r²SCAN, static, by perturbation theory run on barium titanium tantalum oxide (Ba3TiTa4O15) in Pc, monoclinic finished: static d for like polarisations in the best direction = 9.75 pm/V, powder's static d = 5.66 pm/V
HSE06+D3 run on Cu2ZnGeSe2S2 in Pmn21 finished: calculated band gap = 1.67 eV; vs experiment: Cu2ZnGeSe2S2 (alloy, I-4): band gap = 1.69 eV (film, external quantum efficiency edge)
r²SCAN+rVV10 run on ScRh5 intermetallic in Cmmm, orthorhombic finished: width of the hyperbolic range of photon energy = 0.00 eV, chroma C* = 2, lightness L* = 87, redness a* = 0.00, yellowness b* = 2, least plasma energy over polarisations = 3.78 eV
DFT (r2SCAN) run on lanthanum bismuth oxide (La3BiO6) in Cmcm, orthorhombic finished: Debye mean of the sound speeds = 2.52 km/s, highest sound speed in any direction = 5.83 km/s, lowest sound speed in any direction = 1.68 km/s, acoustic impedance of a polycrystal = 28.9 MRayl, least lattice thermal conductivity at 300 K by Cahill's model = 0.69 W/(m K)
r²SCAN+rVV10 run on SiTeS in P21/c, monoclinic finished: lattice thermal conductivity along a at 300 K by the Boltzmann equation in r2SCAN = 1.02 W/(m K), lattice thermal conductivity along b at 300 K by the Boltzmann equation in r2SCAN = 1.70 W/(m K), lattice thermal conductivity along c at 300 K by the Boltzmann equation in r2SCAN = 3.20 W/(m K), free path beyond which half of the heat is carried at 300 K by the Boltzmann equation in r2SCAN = 22.8 nm, mean lattice thermal conductivity with one isotope of each element at 300 K by the Boltzmann equation in r2SCAN = 1.95 W/(m K), share of the heat-carrying phonons' scattering that is by four-phonon collisions at 300 K by the Boltzmann equation in r2SCAN = 15.5 %
DFT (r2SCAN) run on neodymium rhodium palladium boride (Nd2Rh2Pd4B) in P4/mmm, tetragonal finished: density = 10.39 g/cm³, energy above competing phases = -25 meV/atom, states at Fermi level = 0.20 per eV per atom
r²SCAN, from the optical spectrum run on HoNiCu4 intermetallic in Cmmm, orthorhombic finished: plasma energy of the free electrons = 5.11 eV
r²SCAN+rVV10 run on thallium copper zirconium telluride (Tl2Cu2ZrTe4) in C222, orthorhombic finished: lattice thermal conductivity in its best direction at 300 K by the Boltzmann equation in r2SCAN = 0.39 W/(m K)
hybrid DFT (HSE06) run on sodium octahydrotriborate in Pmn21, orthorhombic finished: calculated band gap = 6.94 eV
DFT (r2SCAN) run on YMg2In3 intermetallic in Cmmm, orthorhombic finished: resistivity at 300 K of a square wire 8 nm wide in r2SCAN, with any correction for spin-orbit coupling = 29.4 μΩ cm, Drude lifetime of the electrons at 300 K in r2SCAN, with any correction for spin-orbit coupling = 11.6 fs, phonon-limited resistivity at 77 K by Ziman's formula in r2SCAN, with any correction for spin-orbit coupling = 2.59 μΩ cm, plasma energy in r2SCAN, with any correction for spin-orbit coupling = 5.57 eV, rise of the phonon-limited resistivity with temperature at 300 K in r2SCAN, with any correction for spin-orbit coupling = 0.350 % per K, ratio of the highest to the lowest resistivity by direction in r2SCAN, with any correction for spin-orbit coupling = 1.31
r²SCAN+rVV10 run on Th4Si3S in I4/mmm, tetragonal finished: net magnetic moment = 0.00 μB/atom
the bands' velocities (r²SCAN, with PBEsol's spin-orbit correction) run on LiRhBi2 in P-3m1 finished: plasma energy in r2SCAN = 4.89 eV